Calculated properties

CdInSbS (11-20) [R3m, rhombohedral], 6.6 Å film; r²SCAN+SOC (remark: doubtful: it includes the strain energy of another functional's geometry); specific surface energy 0.37 J/m2
NaP, (001) film, about 10 Å thick, with K for the outermost Na; TASK (remark: doubtful: the result may have an error that comes from the set-up or the analysis); calculated lowest direct band-gap energy E_dir 0.999 eV
MgScIr2Ga2 (11-20) [P-3m1, trigonal], 8.7 Å film; HSE06; vacuum work function 4.37 eV
Al4P3N [Pm-3m]; LAK; electronic density of states near the Fermi level (within about 0.4 eV) 0.202 states/eV per atom
Hf4Co2Ni2SiGe7 [Cm]; SevenNet-l3i5 (machine-learned potential); bulk modulus B 116 GPa
aluminum antimonide (1 0 0) [P42/mnm, tetragonal], 11.2 Å film; HSE06; calculated energy gap 0.75 eV; vs experiment: bulk AlSb (F-43m): band gap 1.6 eV
Ag2Cu7 (1 0 0) [C2/m, monoclinic], 10.4 Å film; MACE-MPA-0 (machine-learned potential); specific surface energy 1.16 J/m2
Ni8In2Bi [P4/mmm, tetragonal], neutral Ni-on-In antisite, 44-atom cell, from the pure elements; r2SCAN; energy of formation 0.59 eV
GaAl2P2Sb [I-4m2, tetragonal], Zn substituting for Al, 1 in 10; rVV10; calculated occupied-unoccupied gap 0.000 eV
manganese aluminum [P4/mmm, tetragonal], Ga substituting for Al, 5% Ga; PBEsol; electronic density of states near the Fermi level (within about 0.4 eV) 0.592 states/eV per atom; spin polarisation of the electronic states near the Fermi level -38.63 %; cell spin magnetic moment 44.99 Bohr magnetons; maximum spin magnetic moment on a single atom 2.310 Bohr magnetons
RuPtNiAl3 [P4mm]; r2SCAN; lattice constant a 3.031 Å; unit-cell parameter c 8.575 Å; density 9.187 g/cm³; mean nearest-neighbour (NN) spacing 2.544 Å; minimum interatomic distance 2.503 Å
FeCo3PtNi3 [R-3m], Mn substituting for Fe, 1 in 4; PBEsol; substitution energy E_sub 0.15 eV